Calculated properties

PtCaGe (space group P6<sub>3</sub>/mmc) / GAM (remark: doubtful: it relaxed to a cell whose proportions differ from the given one's by over 8%) / ΔH<sub>f</sub>: -0.5 eV/atom
InRbO<sub>2</sub> (space group R-3m), +3% strain applied along the [0001] axis / DFT-PBEsol / strain energy per atom: 6.056 meV/atom / σ<sub>uniaxial</sub> (tensile > 0): 4.501 GPa
Ti<sub>3</sub>O (space group R-3c) / DFT (LDA) / electronic density of states near the Fermi level (within about 0.2 eV): 0.545 states/eV per atom
AuCa<sub>2</sub> (space group Cmce), +0.5% strain applied along the [100] axis / HISS / electronic density of states near the Fermi level (within about 0.2 eV): 0.585 states/eV per atom
Li<sub>2</sub>KF<sub>3</sub> (space group Immm), (010) biaxial strain, ε = -0.8% / evGW0@PBEsol / calculated minimum direct band gap: 11.76 eV
SnK<sub>4</sub>GeSe<sub>2</sub>Te<sub>2</sub> (space group Pm) / DFT (LDA) / reciprocal of the direction-averaged inverse hole effective mass: 0.346 m_e / E<sub>mix</sub> (ref. K<sub>2</sub>SnSeTe and K<sub>2</sub>GeSeTe, both P21/m): -1.186 meV/atom
Sr3Ca5N4Se (space group Cm) / PET-OMat-S (machine-learned potential) / atomic volume: 25 Å3/atom
fergusonite lanthanum niobate, (010) biaxial strain, ε = +2% / LMBJ / calculated bandgap: 4.5 eV [experiment: LaNbO4 (C2/c): optical gap = 4.35 eV (from a fit that allows for excitons, at an unstated temperature, by diffuse reflectance, on a powder)]
Pt<sub>2</sub>ZrMgSr (space group I-4m2) / DFT-PBEsol / electrical resistivity at 300 K: 47 micro-ohm cm
Zn5STe4 (space group Imm2) / DFT-PBEsol / calculated minimum direct band gap: 0.962 eV
Ru<sub>10</sub>TiTa (space group Imm2) / DFT-HSE06 / electronic density of states near the Fermi level (within about 0.4 eV): 0.820 states/eV per atom
hexagonal diamond silicon, (0001) biaxial strain, ε = +0.75% / DFT (LDA) (remark: without LO-TO splitting) / top zone-centre optical mode: 504 1/cm [experiment: unstrained Si (4-layer polytype, P63/mmc): highest zone-centre phonon = 516 cm⁻¹ (powder, Raman at room temperature)]